First-principles data

Na2Li2AgCl3Br2 (Imm2) was studied in GGA-PBEsol, where its volume equals 20.9 Å³/atom.
Al2SiO5 (Cmcm) was studied in SevenNet-0 (machine-learned potential), where its volume equals 9.5 Å³/atom. Experimentally, Al2SiO5 (P-1) has a volume of 9.17 Å³/atom (298 K, diffraction).
IrCo (C2/m) was studied in GGA-PBEsol, where its volume equals 12.2 Å³/atom.
B3 AgCl was studied in PET-MAD-S 1.6 (machine-learned potential), where its volume equals 26.9 Å³/atom. In experiments on AgCl (Fm-3m), the volume is 21.33 Å³/atom (diffraction).
Within GGA-PBEsol, Mg3ZnSi2O8 (P-3m1) is found to have a volume of 10.5 Å³/atom.
Li2TaNbO6 (R3) was studied in PET-OMat-S (machine-learned potential), where its volume equals 10.9 Å³/atom.
Within GGA-PBE, Ga2Al2Sb3As (R3m) is found to have a volume of 28.5 Å³/atom.
BaCaSn2O6 (Fm-3m) was studied in rigid-ion Morse (force field), where its volume equals 13.5 Å³/atom.
quartz (SiO2) (P3221) was studied in BKS (force field), where its volume equals 12.7 Å³/atom. Measurements on it find a volume of 12.54 Å³/atom (diffraction).
Within GGA-PBEsol, Cd2SnO4 (Pbam) is found to have a volume of 12.6 Å³/atom. As measured, it has a volume of 12.51 Å³/atom (diffraction).
Within MACE-MPA-0 (machine-learned potential), the tantalum nickel boride TaNiB2 (Pnma) is found to have a volume of 9.5 Å³/atom. In experiments on TaNiB2 (Pnma), the volume is 9.58 Å³/atom (diffraction).
the tantalum vanadium nitride TaVN (P4/nmm) was studied in GGA-PBE, where its volume equals 11.7 Å³/atom.
the cadmium zinc oxide CdZnO2 (P3m1) was studied in GGA-PBEsol, where its volume equals 13.8 Å³/atom.
Within PET-MAD-S 1.6 (machine-learned potential), the calcium iodide CaI2 (Pnnm) is found to have a volume of 41.5 Å³/atom.
Bi4AsTe4Br (C2/m) was studied in r2SCAN+rVV10, where its volume equals 33.4 Å³/atom.
the scandium niobium silicide ScNbSi2 (Pmn21) was studied in GGA-PBE, where its volume equals 16.6 Å³/atom.
Within GGA-PBE, the niobium vanadium nitride NbVN2 (P-6m2) is found to have a volume of 9.8 Å³/atom.
zinc-blende SnC (F-43m) was studied in SevenNet-0 (machine-learned potential), where its volume equals 16.4 Å³/atom.
Within GGA-PBE, In2Ga3AlAs6 (C2) is found to have a volume of 25.5 Å³/atom.
Within MACE-MPA-0 (machine-learned potential), the bismuth gallium telluride BiGaTe3 (C2/m) is found to have a volume of 31.9 Å³/atom.
the iridium nickel silicide IrNiSi2 (Pmc21) was studied in GGA-PBE, where its volume equals 13.4 Å³/atom.
LiNbO3-type LiOsO3 (R3c) was studied in SevenNet-0 (machine-learned potential), where its volume equals 10.0 Å³/atom.
Within optB88-vdW, Sr3ZrTiRuO9 (P3m1) is found to have a volume of 12.9 Å³/atom.
Within rVV10, NbSnS3Se (Cm) is found to have a volume of 23.9 Å³/atom.
Within r²SCAN, SnSi4GeN8 (Pm) is found to have a volume of 11.6 Å³/atom.
Within MACE-MPA-0 (machine-learned potential), CSi3 (P3m1) is found to have a volume of 14.6 Å³/atom.
Within GGA-PBEsol, ScBi3O4S2 (Amm2) is found to have a volume of 16.6 Å³/atom.
Within rigid-ion Morse (force field), the zirconium oxide ZrO2 (P42/nmc) (remark: doubtful) is found to have a volume of 11.0 Å³/atom. In experiments on it, the volume is 11.13 Å³/atom (diffraction).
the indium gallium arsenide In3GaAs4 (Cm) was studied in GGA-PBE, where its volume equals 28.2 Å³/atom.
L12 LaPb3 (Pm-3m) was studied in rev-vdW-DF2, where its volume equals 31.3 Å³/atom. Measurements on LaPb3 (Pm-3m) find a volume of 30.16 Å³/atom (diffraction).
MgAl3 intermetallic (P63/mmc) was studied in LDA, where its volume equals 17.1 Å³/atom.
Ta2VW3 (Cmmm) was studied in PET-MAD-S 1.6 (machine-learned potential), where its volume equals 16.2 Å³/atom.